{"formula": "F₂MnO₈P₂V", "sg": "P-1, no. 2", "xc": "r2SCAN+U", "vibrational Helmholtz free energy at 600 K [meV per atom]": -6}
{"formula": "Nb₅Rh₂V", "sg": "P-4m2, no. 115", "xc": "r2SCAN + SOC", "magnetocrystalline anisotropy constant [MJ/m³]": -0.11, "MCA energy [meV per magnetic atom]": -0.087}
{"formula": "AgLa₅", "sg": "Cm, no. 8", "xc": "DFT-r2SCAN", "EFG tensor eigenvalue V_zz for Ag [×10²¹ V/m²]": -5.23, "η_Q(Ag)": 0.10}
{"formula": "monoclinic hafnium oxide", "sg": "P2₁/c, no. 14", "case": "O–W defect pair (Oᵢ–W_Hf)", "xc": "DFT-r2SCAN", "remark": "W_Hf–O_i(+2) is lower with its parts further apart", "trap level E_t − E_v (2+/4+) [eV]": -0.17}
{"formula": "Ir₆MnSc₅", "sg": "Immm, no. 71", "xc": "r2SCAN + SOC", "Mn orbital moment for magnetization along the c axis [Bohr magnetons]": 0.037, "μ_orb of Mn (spins ∥ a) [Bohr magnetons]": 0.035}
{"formula": "CuGeLa₃S₇", "sg": "P6₃, no. 173", "xc": "r2SCAN + SOC", "intrinsic carrier density at 900 K [per cm³]": 1.2e+15}
{"formula": "Co2ZnGa5", "sg": "P42/m", "xc": "DFT-r2SCAN", "spin-wave stiffness constant D [meV Å²]": 794, "exchange constant A [pJ/m]": 2.4}
{"formula": "LaO₃", "sg": "Cmcm, no. 63", "xc": "DFT-HSE06", "size of the largest magnetic moment inside any oxygen atomic sphere [Bohr magnetons]": 0.34}
{"formula": "α-BaO₈P₂Sn", "case": "substitutional Al impurity at the Sn site, Δμ at the growth limit of lowest defect ΔH_f", "xc": "r2SCAN with HSE06 band edges", "remark": "further charges may be stable", "defect formation enthalpy with the Fermi energy at midgap [eV]": -0.10}
{"formula": "AuLa₂Rh", "sg": "R-3m, no. 166", "xc": "DFT-r2SCAN", "EFG tensor eigenvalue V_zz for Au [×10²¹ V/m²]": 0.89, "η_Q(Au)": 0.00, "absolute value of eQV_zz/h at the gold nucleus [MHz]": 11.7, "highest pure quadrupole resonance frequency of gold [MHz]": 5.86}
{"formula": "Cu₃La₃Sb₄", "sg": "I-43d, no. 220", "case": "T = 300 K", "xc": "DFT-r2SCAN", "lattice thermal conductivity κ_L [W/(m K)]": 2.7, "measured": "thermal conductivity = 2.5 W/(m K) (300 K, less the electrons' part)"}
{"formula": "Mn2Co2Ir2AlSi", "sg": "P-4m2", "xc": "r2SCAN + SOC", "Co orbital moment for magnetization along the c axis [Bohr magnetons]": 0.016, "Ir orbital moment for magnetization along the c axis [Bohr magnetons]": -0.048, "Co orbital moment for magnetization along [110] [Bohr magnetons]": 0.017, "Ir orbital moment for magnetization along [110] [Bohr magnetons]": -0.052}